Calculated properties

formula	symmetry	case	theory	remark	result	experimental value
hexagonal titanium diboride	-	Cd atom occupying a Ti lattice site, 1/8 substitution	optB88-vdW	doubtful: it includes the strain energy of another functional's geometry	ΔE_sub 6.69 eV	-
TaSi	No. 198	(001) surface, 10.0 Å thin film	GGA-PBEsol	-	electronic DOS in a window of about ±0.2 eV centered on the Fermi energy 0.457 states/eV per atom	-
RhZn2Ga	No. 11	(010) surface, 4.1 Å thin film	r²SCAN	-	electronic DOS in a window of about ±0.2 eV centered on the Fermi energy 0.640 states/eV per atom	-
half-Heusler ZrPdGe	-	(110) surface, 8.6 Å thin film	HSE	-	electron affinity χ 3.64 eV	-
Co3Ni	No. 59	(100) surface, 4.0 Å thin film	PBEsol+SOC	-	surface formation energy 2.46 J/m2	-
Rh3Ni	Pm-3m	(111) surface, 4.3 Å film	HSE	-	spin polarisation near the Fermi level -23.29 %; highest spin magnetic moment among all atomic sites 1.395 Bohr magnetons	-
Pd9NiIn2	No. 123	Cu atom occupying a Pd lattice site (site 3 of 4), 1/18 substitution	r²SCAN	doubtful	spin polarisation near the Fermi level -28.05 %; net spin magnetisation per cell 3.93 Bohr magnetons; highest spin magnetic moment among all atomic sites 1.005 Bohr magnetons	-
AgAl3	No. 129	(110) surface, 4.1 Å thin film	HSE	-	electronic DOS in a window of about ±0.2 eV centered on the Fermi energy 0.387 states/eV per atom	-
tetragonal silver indium diselenide	-	Ti atom occupying an In lattice site, 1/8 substitution	TM	-	net spin magnetisation per cell 0.926 Bohr magnetons; highest spin magnetic moment among all atomic sites 0.735 Bohr magnetons	-
CoCuAl5	No. 160	(11-20) surface, 7.0 Å thin film	optPBE-vdW	-	magnetic moment 0.15 μ_B/atom	-
PdNi7Ge2Si6	No. 6	neutral vacancy on the Ni sublattice (next to 2 Ni, 2 Pd and 6 Si), 32-atom host supercell	r²SCAN	-	average outward breathing displacement of the defect's nearest neighbours -0.039 Å; largest displacement of a host atom 0.126 Å	-
PbTi3O7	No. 11	Ta atom occupying a Ti lattice site (site 3 of 3), 1/12 substitution	HSE	-	theoretical maximum gap around the Fermi energy 3.258 eV; theoretical occupied-unoccupied gap 0.000 eV	-
Hf4Zn5GaAl6	No. 69	mid pair	r²SCAN	doubtful	pairwise interaction energy ΔE_int (positive = repulsive) 0.006 eV	-
MnCo5	P4/mmm	(101) surface, 11.9 Å film	TASK	doubtful	WF 3.96 eV	-
TiSn3S5Se3	P1	neutral S vacancy (site 2 of 5), 24-atom cell	OFR2	-	electronic DOS in a window of about ±0.4 eV centered on the Fermi energy 0.146 states/eV per atom	-
Cs2OsO2F4	C2/m	(010) surface, 6.3 Å film	r²SCAN	-	IP 4.96 eV	-
americium(III) chloride (AmCl3)	No. 176	(0001) surface, 4.1 Å thin film	GGA-PBEsol	doubtful	electronic DOS in a window of about ±0.2 eV centered on the Fermi energy 1.238 states/eV per atom; spin polarisation near the Fermi level 100 %	-
chalcopyrite CuBSe2	No. 122	Cr atom occupying a Cu lattice site, 1/8 substitution	GGA-PBEsol	-	net spin magnetisation per cell 5.002 Bohr magnetons; highest spin magnetic moment among all atomic sites 3.796 Bohr magnetons	-
NaLi5O6	No. 155	-	GGA-PBEsol	-	theoretical E_gap 1.76 eV	-
Mo3S5Te	No. 8	sheet, layer number N = 1	HSE06+D3	-	theoretical E_gap 2.15 eV	-
Nb6Cu7	R-3m	(10-11) surface, 4.2 Å film	HSE	-	theoretical E_gap 0.00 eV	-
SrVSbO6	No. 8	-	MS2	-	formation energy per atom -2.30 eV/atom	-
manganese aluminum (MnAl)	No. 221	-	GGA-PBEsol	-	a-axis lattice constant 2.914 Å	a = 2.98 Å (CsCl type)
alpha-arsenic tritelluride	-	Fe atom occupying a Te lattice site (site 3 of 3), 1/18 substitution	r²SCAN+rVV10	-	net spin magnetisation per cell 2 Bohr magnetons; highest spin magnetic moment among all atomic sites 2.692 Bohr magnetons	-
CoCu3	No. 12	(010) surface, 3.7 Å thin film	r²SCAN	-	theoretical E_gap 0.00 eV	-
KTlCl4	No. 88	-	HSE	-	atomic volume 32.2 Å3/atom	volume = 30.33 Å³/atom (diffraction)
palladium silicide (Pd2Si)	No. 157	Cd atom occupying a Pd lattice site (11-fold site), 1/18 substitution	TASK	-	electronic DOS in a window of about ±0.4 eV centered on the Fermi energy 0.144 states/eV per atom	-
antarcticite (CaH12O6Cl2)	-	-	LC-ωPBE	-	theoretical maximum gap around the Fermi energy 12.19 eV; theoretical occupied-unoccupied gap 12.19 eV	-
niobium subcarbide (Nb2C)	No. 164	Ti atom occupying a Nb lattice site, 1/18 substitution	r²SCAN	-	electronic DOS in a window of about ±0.4 eV centered on the Fermi energy 0.450 states/eV per atom	-
GaAl4PSb4	Imm2	(100) surface, 8.5 Å film	r²SCAN	-	electron affinity χ 4.05 eV	-
MgHgZn2Te4	No. 156	neutral vacancy on the Mg sublattice, 32-atom cell, μ_i = μ_i(pure element)	SevenNet-l3i5 (machine-learned potential)	-	defect formation enthalpy ΔH_f 2.41 eV	-
NiPdSi2	P4mm	-	RPA@r²SCAN	-	ΔH_mix relative to NiSi (Pmmn) and PdSi (Pmmn) 39.56 meV per atom	-